{"compound": "indium monosulfide", "space_group": "Pnnm", "system": "+1% (001) biaxial strain, out-of-plane dimension fixed", "lab value": "unstrained InS (orthorhombic, Pnnm): band gap = 2.11 eV (single crystal, 10 K, optical absorption)", "method": "DFT-PBEsol", "computed band gap [eV]": 0.8}
{"compound": "TiZrCrMo3", "space_group": "R3m", "method": "PET-OMat-S (machine-learned potential)", "stiffness matrix element C44 [GPa]": 46.82, "Poisson's ratio (Voigt–Reuss–Hill average)": 0.372, "polycrystalline P-wave velocity [km/s]": 5.689, "transverse wave speed cT in a polycrystalline solid [km/s]": 2.572, "elastic Debye temperature θD [K]": 336.8}
{"compound": "Mg2PtPd", "space_group": "I4/mmm", "method": "PET-MAD-S 1.6 (machine-learned potential)", "remark": "doubtful: it relaxed to a cell whose proportions differ from the given one's by over 8%", "mean atomic volume [Å3/atom]": 16}
{"compound": "PbSnSSe", "space_group": "R3m", "system": "0.5 GPa", "method": "DFT-PBEsol", "lowest optical phonon frequency at Γ (imaginary shown as negative) [cm⁻¹]": 42.50}
{"compound": "SrPdCuGe2", "space_group": "I-4m2", "system": "4 GPa", "method": "DFT (r2SCAN)", "density of states N(E) averaged over approximately EF ± 0.2 eV [states/eV per atom]": 0.441}
{"compound": "NaIrF6", "space_group": "R-3", "system": "+3% uniaxial strain along [1-100], other dimensions held", "method": "DFT (r2SCAN)", "remark": "doubtful: the cells may be in different spin or electronic states, so their differences needn't come from the stated change", "maximum site-projected spin moment [Bohr magnetons]": 1.066, "energy difference ΔE with respect to the unstrained lattice [meV per atom]": -10.53}
{"compound": "MgNbCu4", "space_group": "F-43m", "method": "hybrid DFT (HSE06)", "remark": "without LO-TO splitting", "highest Γ-point phonon frequency [cm⁻¹]": 322}
{"compound": "Ca6CuAu2Bi3", "space_group": "Immm", "method": "DFT-PBEsol", "computed band gap [eV]": 0.0}
{"compound": "Si3GeS4Se4", "space_group": "Imm2", "method": "rev-vdW-DF2", "remark": "doubtful", "direction-averaged hole mass mh (harmonic mean) [mₑ]": 1.104}
{"compound": "NbRh4Al5", "space_group": "P4/mmm", "method": "BEEF-vdW", "lowest optical phonon frequency at Γ (imaginary shown as negative) [cm⁻¹]": 76.15}
{"compound": "BaPdGe3", "space_group": "I4mm", "method": "HISS", "density of states N(E) averaged over approximately EF ± 0.2 eV [states/eV per atom]": 0.310}
{"compound": "NiPdAg2O4", "space_group": "P2/m", "system": "+1% biaxial strain in the (001) plane", "method": "DFT (r2SCAN)", "lowest optical phonon frequency at Γ (imaginary shown as negative) [cm⁻¹]": 31.03}
{"compound": "Ca3MgN", "space_group": "Pm-3m", "method": "SOGGA", "mean atomic volume [Å3/atom]": 24}
{"compound": "CdZn3Te4", "space_group": "P3m1", "method": "r²SCAN+D3(BJ)", "mean atomic volume [Å3/atom]": 30}
{"compound": "ordered Zr0.5Hf0.5N", "space_group": "Pmmn", "method": "DFT (LDA)", "ΔHf [eV atom⁻¹]": -2.2}
{"compound": "GaB3N2P2", "space_group": "Imm2", "method": "r²SCAN+D3(BJ)", "ΔHf [eV atom⁻¹]": -0.2}
{"compound": "ordered Zr0.75Hf0.25O2", "space_group": "I-42m", "method": "DFT (r2SCAN)", "computed band gap [eV]": 4.7}
{"compound": "TiSi3Ge4", "space_group": "Pm", "method": "DFT (r2SCAN)", "remark": "without LO-TO splitting", "highest Γ-point phonon frequency [cm⁻¹]": 415}
{"compound": "Zr3CuAl3Si2", "space_group": "P-62m", "method": "r²SCAN+SOC", "remark": "doubtful: the average over energy may be far from the value at the Fermi level itself, and can even change the other way", "density of states N(E) averaged over approximately EF ± 0.2 eV [states/eV per atom]": 0.314}
{"compound": "gallium niobate", "space_group": "C2/m", "system": "+4.5% (010) biaxial strain, out-of-plane dimension fixed", "method": "PET-MAD-S 1.6 (machine-learned potential)", "remark": "without LO-TO splitting", "highest Γ-point phonon frequency [cm⁻¹]": 825}
{"compound": "NaCaAsO4", "space_group": "I-4", "lab value": "NaCaAsO4 (Pnma): volume = 14.32 Å³/atom (173 K, diffraction)", "method": "SevenNet-l3i5 (machine-learned potential)", "mean atomic volume [Å3/atom]": 18}
{"compound": "Cs2AgTlCl5F", "space_group": "I4mm", "method": "r²SCAN+SOC", "computed band gap [eV]": 0.4}
{"compound": "Cu3AsS4", "space_group": "P-43m", "system": "+2% axial strain along [110] at fixed cross-section", "method": "hybrid DFT (HSE06)", "energy difference ΔE with respect to the unstrained lattice [meV per atom]": 2.802, "uniaxial stress (+ tensile, − compressive) [GPa]": 2.401}
{"compound": "KRhSe2", "space_group": "P-3m1", "method": "r²SCAN+D3(BJ)-ATM", "effective mass of electrons [mₑ]": 0.37}